Q: What does r2SCAN meta-GGA give for monoclinic Rb2Nb3F9 (space group C2/m)?
A: The atomic volume is 17.6 Å³/atom.

Task: estimate the r2SCAN meta-GGA result for cubic Ti3Sn (space group Pm-3n).
Answer: atomic volume 18.3 Å³/atom

Q: What does r2SCAN+rVV10 give for rhombohedral Ba3Se (space group R-3m)?
A: The atomic volume is 53.0 Å³/atom.

Task: estimate the r2SCAN+rVV10 result for monoclinic SAt2O6 (space group C2/c).
Answer: atomic volume 16.7 Å³/atom

Q: What does r2SCAN meta-GGA give for La2Rh3AuSn4 (space group P-4m2)?
A: The atomic volume is 22.5 Å³/atom.

Task: estimate the r2SCAN meta-GGA result for hexagonal Sr5Ge7 (space group P-62m).
Answer: atomic volume 27.4 Å³/atom

Task: estimate the r2SCAN+rVV10 result for triclinic C12H16Cl3Cu3N4 (space group P-1).
Answer: atomic volume 10.5 Å³/atom

Task: estimate the r2SCAN meta-GGA result for orthorhombic SmBiW2O9 (space group Pnma).
Answer: atomic volume 14.2 Å³/atom
Experiment gives it a volume of 14.09 Å³/atom (293 K, diffraction).